{"formula": "In1 Ni3", "sg": "#194", "case": "under uniaxial strain of -2.4% in the [1-100] direction", "xc": "HISS", "remark": "doubtful: the cell isn't fully relaxed", "atomic volume [A^3/atom]": 14.4}
{"formula": "Bi1 Ca1", "sg": "#194", "case": "(0001) plane strained biaxially by +0.8%", "xc": "DFT (PBEsol)", "atomic volume [A^3/atom]": 34.2}
{"formula": "CdSm2Y", "sg": "P4mm", "xc": "DFT (PBEsol)", "atomic volume [A^3/atom]": 30.1}
{"formula": "tetragonal LaVO4", "lab value": "LaVO4 (P21/c): volume 13.90 Å³/atom (293 K, diffraction)", "xc": "vdW-DF-cx", "atomic volume [A^3/atom]": 15.2}
{"formula": "L21 VRu2Si", "case": "7.5 GPa", "xc": "PET-OMat-S (machine-learned potential)", "remark": "not the ground state", "atomic volume [A^3/atom]": 12.7}
{"formula": "C1 Hf1 N1 Ti1", "sg": "#160", "xc": "DFT (PBEsol)", "atomic volume [A^3/atom]": 10.8}
{"formula": "pyrochlore Lu2V2O7", "case": "3 GPa", "xc": "MACE-MPA-0 (machine-learned potential)", "atomic volume [A^3/atom]": 11.1}
{"formula": "Mo1 Re1 S3 Te1", "sg": "#156", "xc": "rVV10", "atomic volume [A^3/atom]": 19.9}
{"formula": "C4 Nb2 Si1 Ti1", "sg": "#156", "case": "under uniaxial strain of +0.8% in the [11-20] direction", "xc": "HSE06 hybrid DFT", "atomic volume [A^3/atom]": 12.8}
{"formula": "C1 Ga2 La1 Ru2", "sg": "#123", "xc": "r2SCAN meta-GGA", "atomic volume [A^3/atom]": 16.1}
{"formula": "In2Ga4AlP7", "sg": "Imm2", "case": "-1% uniaxial strain along [100]", "xc": "PET-MAD-S 1.6 (machine-learned potential)", "atomic volume [A^3/atom]": 21.6}
{"formula": "Bi1 Na3 S4", "sg": "#217", "xc": "r2SCAN+D4", "atomic volume [A^3/atom]": 23.1}
{"formula": "Ge1 S2 Zn1", "sg": "#160", "xc": "DFT-LDA", "atomic volume [A^3/atom]": 19.8}
{"formula": "half-Heusler LiMgBi", "xc": "DFT-LDA", "atomic volume [A^3/atom]": 24.7}
{"formula": "Hf1 S8 Sn2 Zr1", "sg": "#119", "xc": "DFT-LDA", "atomic volume [A^3/atom]": 22.8}
{"formula": "Ag2HgGeS3Te", "sg": "Cm", "case": "+3% biaxial strain in the (001) plane", "xc": "r2SCAN0", "atomic volume [A^3/atom]": 25.3}
{"formula": "B2 CoGa", "sg": "Pm-3m", "case": "+3% biaxial strain in the (111) plane", "lab value": "unstrained CoGa (Pm-3m): volume 11.98 Å³/atom (diffraction)", "xc": "DFT-LDA", "atomic volume [A^3/atom]": 11.6}
{"formula": "B2 C1 Te1", "sg": "#122", "xc": "DFT-LDA", "atomic volume [A^3/atom]": 11.0}
{"formula": "LaTlSSe", "sg": "R3m", "xc": "r2SCAN+SOC", "atomic volume [A^3/atom]": 30.8}
{"formula": "Rh3ZnGa2", "sg": "P4/mmm", "xc": "HSE06 hybrid DFT", "atomic volume [A^3/atom]": 13.4}
{"formula": "Ni1 Ti1 V1", "sg": "#107", "xc": "r2SCAN+rVV10", "atomic volume [A^3/atom]": 13.2}
{"formula": "Pt2AgAu5", "sg": "I4/mmm", "case": "-2% uniaxial strain along [110]", "xc": "DFT (PBEsol)", "atomic volume [A^3/atom]": 16.4}
{"formula": "Ge2 Pb1 Te3", "sg": "#8", "xc": "DFT (PBEsol)", "atomic volume [A^3/atom]": 28.8}
{"formula": "Al1 Cl1 Se1", "sg": "#156", "xc": "DFT-LDA", "atomic volume [A^3/atom]": 24.5}